DFT results

When BiGeTe$_{3}$ in #148 is calculated with HSE06 with spin-orbit coupling, the computed electronic band gap is 0.16 eV.
We ran DD-r²SCANH with spin-orbit coupling on Ba2InGaO5 in Imma and found that its computed electronic band gap is 3.99 eV.
We ran HSE06 on La$_{2}$O$_{7}$Pd$_{2}$ in #227 and found that its computed electronic band gap is 2.06 eV.
When Bi$_{7}$O$_{18}$Ta$_{3}$ in #12 is calculated with HSE06, the computed electronic band gap is 3.55 eV.
We ran r2SCAN on O$_{4}$PbPd$_{2}$ in #88 and found that its computed electronic band gap is 0.00 eV.
When Ca3Ti2O7 in Cmc21 is calculated with DD-r²SCANH, the computed electronic band gap is 4.71 eV. In the lab, Ca3Ti2O7 (Cmc21) shows a band gap of 3.94 eV (single crystal, 300 K, optical absorption).
We ran GW (G₀W₀@r²SCAN) on SnGeO4 in Cmmm (start: r²SCAN) and found that its computed electronic band gap is 3.61 eV.
We ran HSE06 with spin-orbit coupling on Cl$_{6}$Li$_{2}$Te in #162 and found that its computed electronic band gap is 3.11 eV.